Computed values

At the OFR2 level, orthorhombic Li3IrO4 (space group Cmmm) (remark: not the ground state) shows a magnetic moment of 0.25 μB/atom.
As measured, unstrained Mn2CoGa (F-43m) has a saturation moment per atom of 0.5125 μB (polycrystal, 5 K, SQUID VSM magnetisation). At the mTASK level, tetragonal Mn2CoGa (space group P4mm) (using the Mn2CoAl cell parameters) shows a magnetic moment of 2.27 μB/atom.
At the r²SCAN level, wurtzite MnTe (space group P63mc) (remark: not the ground state) shows a magnetic moment of 2.50 μB/atom.
Experimentally, unstrained Mn2CoSn (F-43m) has a saturation moment per atom of 0.745 μB (polycrystal, 5 K, SQUID). According to r²SCAN, cubic Mn2CoSn (space group F-43m) ((111) biaxial strain, ε = -1%) (remark: doubtful: a reported test of magnetic order or of stability may not show what is said of it) has a magnetic moment of 2.25 μB/atom.
According to LDA, FeCo3Pt2 (space group P2/m) has a magnetic moment of 1.37 μB/atom.
At the PBEsol+SOC level, tetragonal Mn3Pt2 (space group P4/mmm) (remark: not the ground state; doubtful) shows a magnetic moment of 1.77 μB/atom.
At the r²SCAN level, tetragonal YBaCuFeO5 (space group P4mm) ([001] axis strained by +2%, remaining dimensions unchanged) (remark: not the ground state) shows a magnetic moment of 0.54 μB/atom.
According to WC, tetragonal Mn2GaGe (space group I4mm) (remark: doubtful: the result may owe much to the strain of another method's geometry) has a magnetic moment of 1.35 μB/atom.
At the PBEsol level, SrTiSb (space group I4/mmm) (on the lattice of SrScSb) shows a magnetic moment of 0.53 μB/atom.
According to r²SCAN, tetragonal TbRu2B2 (space group I4/mmm) ([110] axis strained uniaxially by -1.5%) has a magnetic moment of 1.24 μB/atom.
At the BLYP level, tetragonal Ti4Co2Al3Ga3 (space group I4/mmm) shows a magnetic moment of 0.07 μB/atom.
At the LAK level, MnFeInGa (space group Pmmm) (-3% biaxial strain in the (010) plane, other dimensions held) shows a magnetic moment of 1.49 μB/atom.
At the HSE06 level, tetragonal MnAu (space group P4/mmm) shows a magnetic moment of 0.00 μB/atom.
According to HSE06+D3(BJ), trigonal VSnS2Se2 (space group P-3m1) (under biaxial strain of +2% in the (0001) plane, other dimensions fixed) has a magnetic moment of 0.17 μB/atom.
At the r²SCAN level, ZrCo4Sn (space group F-43m) shows a magnetic moment of 1.01 μB/atom.
At the HSE12s level, WRuCo2 (space group I-4m2) shows a magnetic moment of 1.09 μB/atom.